PBEsol run on AgAlO2 in Pna21 finished: median of the optical transition energies = 6.957 eV
PBEsol run on CaCrRh2 in P4/mmm finished: v_L (polycrystal) = 5.069 km/s, transverse acoustic velocity v_T in polycrystalline form = 2.619 km/s, Θ_D (elastic) = 347.8 K
vdW-DF run on RuO4 in C2/c, -3% biaxial strain in the (100) plane, other dimensions held finished: m_e* = 2.38 m_e
rVV10 run on C3H20N4O10 in Fmm2, 1 GPa finished: mean atomic volume = 8 Å^3/atom [experiment: C3H20N4O10 (Fmm2) at ambient pressure: volume 8.10 Å³/atom (diffraction)]